Calculated properties

At the GGA-PBEsol level, trigonal Cu$_{6}$S$_{5}$Se (space group P3m1) shows a mass per unit volume of 4.962 g cm⁻³, a mean nearest-neighbour (NN) spacing of 2.225 Å, a unit-cell edge length a of 3.606 Å, a c lattice constant of 18.44 Å and a mean distance between the copper site and the 4 closest atoms of 2.243 Å.
According to GGA-PBEsol, tetragonal Ti$_{4}$Cu$_{5}$Ni (space group P4/mmm) (on the lattice of Ti4Co5Ni) has an electron spin polarization in an energy window around E$_{F}$ of 6.57 %.
At the PBE+rVV10L level, hexagonal FeTe (space group P6$_{3}$/mmc) (+1% uniaxial strain along [0001], other dimensions held) shows an average DOS within approximately ±0.2 eV of the Fermi level of 0.849 states/eV per atom, an average band velocity magnitude at E$_{F}$ of 3.372 10⁵ m/s, an electron spin polarization in an energy window around E$_{F}$ of -12.41 % and a maximum spin magnetic moment on a single atom of 1.592 Bohr magnetons. When unstrained FeTe (P4/nmm) is measured, the ordered moment is 2 μB (for Fe).
According to LDA, trigonal TaMoSSe$_{3}$ (space group P3m1) (+2% biaxial strain in the (0001) plane, other dimensions held) has a calculated E$_{gap}$ of 0.00 eV.
At the LDA level, monoclinic TiPtTe$_{4}$ (space group P2/m) (remark: doubtful: it includes the strain energy of another functional's geometry) shows an enthalpy of formation of -0.44 eV/atom.
According to PET-MAD-S 1.6 (machine-learned potential), hcp Pd (space group P6$_{3}$/mmc) has an elastic stiffness constant C$_{44}$ of 34.93 GPa.
At the PBE+U level, GdIr4In2Si4 (space group I-42m) shows a net magnetization of 0.00 Bohr magnetons per atom.
At the PET-OMAD-S (machine-learned potential) level, hexagonal Pd$_{2}$SeTe (space group P$\bar{6}$m2) shows a bulk modulus of 119 GPa.
According to r²SCAN, orthorhombic WMoGe$_{2}$Si$_{2}$ (space group Amm2) (+3% biaxial strain in the (001) plane) has a unit-cell edge length a of 4.754 Å, a unit-cell parameter b of 4.760 Å, a c lattice constant of 7.911 Å, a mass per unit volume of 8.928 g cm⁻³, a mean nearest-neighbour (NN) spacing of 2.600 Å and a d$_{min}$(Ge–first shell) of 2.580 Å.
At the LDA level, tetragonal AlInSb$_{2}$ (space group P$\bar{4}$m2) (+0.75% uniaxial strain along [001]) shows a lowest q = 0 optical phonon frequency ν$_{opt}$ (minus sign if imaginary) of 48.09 cm-1.
At the HSE03 level, HfPtS2Se2 (space group P2/m) (+1.12% shear strain between [001] and [010]) shows a calculated E$_{g}$^dir of 1.358 eV.
At the PET-OMat-S (machine-learned potential) level, orthorhombic FeGeSi (space group Cmmm) (-2% biaxial strain in the (001) plane) shows an atomic volume of 13.1 Å³/atom.
At the PET-OMat-S (machine-learned potential) level, tetragonal AgIn$_{4}$ (space group I4/mmm) (remark: doubtful: it relaxed to a cell whose proportions differ from the given one's by over 8%) shows a lowest q = 0 optical phonon frequency ν$_{opt}$ (minus sign if imaginary) of 13.87 cm-1.
According to GGA-PBEsol, tetragonal CaPbTi$_{2}$O$_{6}$ (space group P4mm) has a hole effective mass (harmonic mean over directions) of 0.798 m_e.
According to GGA-PBE, trigonal Ru$_{4}$Pd (space group P$\bar{3}$m1) has an atomic volume of 14.1 Å³/atom.
According to GGA-PBEsol, rhombohedral IrAl$_{5}$ (space group R$\bar{3}$c) (on the lattice of CoAl5) has a mean nearest-neighbour (NN) spacing of 2.676 Å and a mean distance between the iridium site and the 12 closest atoms of 2.717 Å.
According to GGA-PBE, ZrTaC2 (space group R-3m) has an average DOS within approximately ±0.2 eV of the Fermi level of 0.258 states/eV per atom.
According to GGA-PBE, tetragonal Al$_{2}$AsSb (space group P$\bar{4}$m2) (remark: doubtful) has an ε(0) of 13.3.
According to r²SCAN, SrHfO3 (space group P4/mbm) (-0.75% uniaxial strain along [110]) has a calculated E$_{g}$^dir of 4.450 eV. In the lab, SrHfO3 (Pnma) shows a band gap of 6.1 eV (film, spectroscopic ellipsometry).
At the PBE+U level, GdRe4Si6 (space group I-42m) shows an atomic volume of 17.4 Å³/atom.
At the MACE-MPA-0 (machine-learned potential) level, Ni3Ga2Sn2 (space group Cm) (-1% uniaxial strain along [100]) shows an atomic volume of 16.4 Å³/atom.
According to GGA-PBEsol, cubic perovskite PbGeO$_{3}$ (+1% uniaxial strain along [001]) has an atomic volume of 11.4 Å³/atom. As measured, unstrained PbGeO3 (R-3) has a volume of 17.08 Å³/atom (293 K, diffraction).
At the GGA-PBE level, rock-salt TiN (space group Fm-3m) shows an average DOS within approximately ±0.2 eV of the Fermi level of 0.428 states/eV per atom and an average band velocity magnitude at E$_{F}$ of 6.969 10⁵ m/s.
According to TPSS, monoclinic Ti$_{2}$CoCu (space group Pm) has an average DOS within approximately ±0.2 eV of the Fermi level of 0.931 states/eV per atom and an average band velocity magnitude at E$_{F}$ of 2.347 10⁵ m/s.
At the r²SCAN level, tetragonal CsLiZnF$_{4}$ (space group P4/mmm) (at 6 GPa) shows a hole effective mass (harmonic mean over directions) of 1.439 m_e.
At the optB88-vdW level, orthorhombic Zr$_{3}$Hf$_{3}$N$_{8}$ (space group Imm2) shows an average electron effective mass of 0.28 m_e.
According to PBE+D3, γ-GaSe (-1% biaxial strain in the (0001) plane) has a hole effective mass (harmonic mean over directions) of 0.250 m_e, an E$_{strained}$ − E$_{unstrained}$ of 1.781 meV per atom and a mean biaxial stress (tension positive) of -1.100 GPa. In experiments on GaSe (phase not stated), the hole mass is 0.5 m_e (density-of-states, approximate value, p-type, Hall constant).
According to MACE-MPA-0 (machine-learned potential), monoclinic TiGeSi (space group C2/c) (-1% uniaxial strain along [001]) has an E$_{strained}$ − E$_{unstrained}$ of 1.294 meV per atom and a σ$_{uniaxial}$ (tensile > 0) of -2.780 GPa.
According to WC, NiSb2O6 (space group P-31m) (on the lattice of NiAs2O6) has a net magnetization of 0.22 Bohr magnetons per atom.
At the GGA-PBEsol level, tetragonal CeIr$_{2}$Ga$_{2}$ (space group I4/mmm) shows a calculated E$_{gap}$ of 0.00 eV.
At the GGA-PBEsol level, trigonal LiCrPBr (space group P3m1) (+4.5% biaxial strain in the (0001) plane) shows a net magnetization of 0.75 Bohr magnetons per atom.
At the LDA level, Pb2SeTe (space group P4mm) (-1% uniaxial strain along [001]) shows a lowest q = 0 optical phonon frequency ν$_{opt}$ (minus sign if imaginary) of -31.49 cm-1.